Formula  Space group  System  Theory  Remark  Result  lab value
orthorhombic CoB  Pnma  -  r2SCAN+D3  -  atomic volume 7.5 Å3/atom  volume 7.86 Å³/atom (diffraction)
bertrandite Be4Si2O7(OH)2  -  -  HSEsol  -  calculated E_gap 7.77 eV  -
orthorhombic Mo2BC  Cmcm  -  PBE0  -  atomic volume 10.1 Å3/atom  -
tetragonal ordered In0.5Al0.5P  I-42d  -  PBE  -  length of lattice vector a 5.727 Å; unit cell dimension c 11.402 Å  -
In  I4/mmm  -  PBEsol  -  speed of sound for longitudinal waves 2.75 km/s; transverse sound velocity 1.06 km/s; θ_Debye 119 K  longitudinal speed of sound 2.56 km/s (polycrystal, 293 K), transverse speed of sound 710 m/s (A6 (tetragonal)), Debye temperature 109 K (tetragonal)
AlB2-type NbB2  P6/mmm  -  r2SCAN0  -  formation energy per atom -0.82 eV per atom  formation enthalpy -251.2 kJ/mol (298 K)
KNO3 phase II  -  -  r2SCAN  of the electrons alone, at long wavelengths  real part of the refractive index 1.44; birefringence magnitude 0.162  refractive index 1.335 (at 589 nm, lower of two listed indices), size of the birefringence 0.172 (niter, single crystal, at 589 nm)
hexagonal Ni2P  P-62m  -  HSE06+D3  -  length of lattice vector a 5.736 Å; unit cell dimension c 3.251 Å  a = 5.88, c = 3.36 Å (C22)
spessartine (Mn3Al2Si3O12)  -  -  vdW-DF3-opt2  -  bulk modulus B 167 GPa  bulk modulus 170.7 GPa (garnet, 298 K, isothermal, Hill average from single-crystal constants, resonance)
ilmenite NiTiO3  R-3  -  r2SCAN+D3  with HSE06's ε∞  frequency of the highest optical mode at Γ with LO–TO splitting 805 1/cm  -
monoclinic BaTi5O11  P21/c  -  r2SCANh  -  length of lattice vector a 7.524 Å; lattice parameter b 14.052 Å; unit cell dimension c 9.917 Å; β angle 130.27 degrees  -
orthorhombic CsSnI3  Pnma  -  LAK  it relaxed far from the starting structure  length of lattice vector a 9.094 Å; lattice parameter b 12.553 Å; unit cell dimension c 8.539 Å  a = 10.35, b = 4.763, c = 17.684 Å (300 K, diffraction, on the paper's own axes)
antimonselite (Sb2Se3)  -  -  r2SCAN  -  calculated minimum direct energy gap 1.20 eV  smallest direct gap 1.22 eV
zircon-type LuPO4  I41/amd  -  HSE06+D3  -  atomic volume 11.3 Å3/atom  volume 11.45 Å³/atom (diffraction)
Na3AlF6  P21/c  -  SCAN  -  formation energy per atom -3.44 eV per atom  formation enthalpy -3305.4 kJ/mol, or -3.4258 eV/atom (298 K)
tetragonal spinel LiZnNbO4  -  -  PBE+D3  -  low-frequency dielectric constant 17.3  static permittivity 15.6 (powder, microwave dielectric measurement)
orthorhombic CuSe3Br  Pmna  -  optB86b-vdW  -  formation energy per atom -0.13 eV per atom  -
rhombohedral Bi2Te3  R-3m  r2SCAN+rVV10 optimized structure  G₀W₀@r2SCAN  -  calculated minimum direct energy gap 0.91 eV  smallest direct gap 0.18 eV
bcc Ba  -  -  vdW-DF2  -  aggregate shear modulus 5.19 GPa; aggregate Young's modulus 13.2 GPa; isotropic Poisson ratio ν 0.269; c11 12.0 GPa; c12 8.3 GPa; c13 8.3 GPa  shear modulus 4.9 GPa (bcc), Young's modulus 13 GPa (bcc), Poisson's ratio 0.28 (bcc, polycrystal, derived from measured elastic moduli), C11 12.6 GPa (single crystal), C12 8 GPa (single crystal)
orthorhombic Ba2SmInTe5  Cmc21  -  B3LYP  4f levels left out  calculated minimum direct energy gap 1.78 eV  -
livingstonite HgSb4S8  -  -  PBEsol  of the electrons alone, at long wavelengths  real part of the refractive index 3.64; birefringence magnitude 0.644  -
rock-salt SrTe  Fm-3m  -  MS2  -  c33 85.1 GPa; c44 15.7 GPa; c66 15.7 GPa  -
monoclinic Bi2Mo2O9  P21/c  -  PBEsol  without LO-TO splitting  highest Γ-point phonon frequency 903 1/cm  -
Zr2InC MAX phase  P63/mmc  -  LAK  -  formation energy per atom -0.76 eV per atom  -